Within BEEF-vdW, the hafnium titanium nitride HfTi2N in Cmmm, orthorhombic is found to have a volume per atom of 14.9 Å³ per atom. Ga3NAs2 in P3m1, trigonal was studied in MACE-MPA-0 (machine-learned potential), where its volume per atom equals 19.5 Å³ per atom. Within optB86b-vdW, the gold nickel silicide AuNi2Si in I4/mcm, tetragonal is found to have a volume per atom of 12.9 Å³ per atom. HfSe in I41md was studied in PET-OMat-S (machine-learned potential), where its volume per atom equals 19.5 Å³ per atom. Within SevenNet-0 (machine-learned potential), MnRh2Al3 intermetallic in P4/mmm, tetragonal (+0.75% biaxial strain in the (001) plane) is found to have a volume per atom of 13.6 Å³ per atom. Ni5Ag in P4/mmm was studied in PBEsol, where its volume per atom equals 11.5 Å³ per atom. Within Stillinger-Weber (force field), Zn2SeS in P-4m2, tetragonal (2 + 2 superlattice) is found to have a volume per atom of 21.3 Å³ per atom. Within HSE12s, Ag2HgSiS2Se2 in Fmm2, orthorhombic is found to have a volume per atom of 24.3 Å³ per atom. ScSb3SeTe5 in R3m was studied in r2SCAN+D3(BJ), where its volume per atom equals 30.9 Å³ per atom. AgInAu2 intermetallic in Pmm2, orthorhombic was studied in PBEsol, where its volume per atom equals 18.3 Å³ per atom. In2GaP3 in P3m1 (-0.75% biaxial strain in the (0001) plane) was studied in r2SCAN, where its volume per atom equals 23.6 Å³ per atom. In experiments on SrZnO2 (Pnma), the volume is 13.90 Å³/atom (diffraction). SrZnO2 in Cmcm was studied in SevenNet-l3i5+D3(BJ) (machine-learned potential), where its volume per atom equals 14.0 Å³ per atom. Sn3CSi in R3m, rhombohedral was studied in HSEsol, where its volume per atom equals 22.6 Å³ per atom. Within PBEsol+D3, In2AlAsSb2 in I-4m2, tetragonal is found to have a volume per atom of 29.8 Å³ per atom. the zirconium tin germanide Zr4SnGe in Imma, orthorhombic was studied in r2SCAN+D3(BJ)-ATM+SOC, where its volume per atom equals 21.4 Å³ per atom. Within rev-vdW-DF2, ε-indium monoselenide (+1.2% biaxial strain in the (0001) plane) is found to have a volume per atom of 30.2 Å³ per atom. In experiments on unstrained GeO2 (P42/mnm), the volume is 9.21 Å³/atom (diffraction). Within r2SCAN+rVV10, germanium dioxide (GeO2) in Pna21, orthorhombic (-1% uniaxial strain along [100]) is found to have a volume per atom of 14.6 Å³ per atom. Within HSE06, MgZnCd5Te7 in Cm (at 1 GPa) is found to have a volume per atom of 33.3 Å³ per atom. Within HSE06, CoPdB2 in Amm2 is found to have a volume per atom of 8.9 Å³ per atom. Pb3SnS4 in R-3m (at 8 GPa) was studied in PET-MAD-S 1.6 (machine-learned potential), where its volume per atom equals 23.4 Å³ per atom. Measurements on YNbO4 (C2/c) find a volume of 12.22 Å³/atom (diffraction). Within optPBE-vdW, scheelite yttrium niobate is found to have a volume per atom of 12.7 Å³ per atom. the scandium indium aluminum nitride ScInAlN3 in P3m1, trigonal (+2% biaxial strain in the (0001) plane) was studied in PET-OMat-S (machine-learned potential), where its volume per atom equals 11.3 Å³ per atom. Within r2SCAN, ScPd2Zn3 intermetallic in P4mm, tetragonal is found to have a volume per atom of 15.4 Å³ per atom. Within LDA, the potassium sodium lithium telluride K2NaLiTe2 in P-4m2, tetragonal is found to have a volume per atom of 29.9 Å³ per atom. Within OFR2, Sr2AuZn intermetallic in R3m, rhombohedral is found to have a volume per atom of 33.7 Å³ per atom. CdIn2PbO6 in R3 was studied in HSE06, where its volume per atom equals 13.2 Å³ per atom. Within HSE06+D3(BJ), MgThI4Br2 in C2/m, monoclinic is found to have a volume per atom of 37.7 Å³ per atom. Within r2SCAN+rVV10, HfWS2Se2 in C2/m, monoclinic is found to have a volume per atom of 21.3 Å³ per atom. Within vdW-DF3-opt1, the zinc aluminum tin arsenide ZnAl2SnAs4 in I-42m, tetragonal is found to have a volume per atom of 23.8 Å³ per atom. the vanadium ruthenium silicide V5RuSi2 in P-4m2, tetragonal was studied in HSEsol, where its volume per atom equals 12.2 Å³ per atom. Rb2SeF4Br2 in I4/mmm, tetragonal was studied in vdW-DF3-opt2, where its volume per atom equals 25.4 Å³ per atom. Within LDA, CaCu2SiS4 in I-42m, tetragonal is found to have a volume per atom of 18.7 Å³ per atom.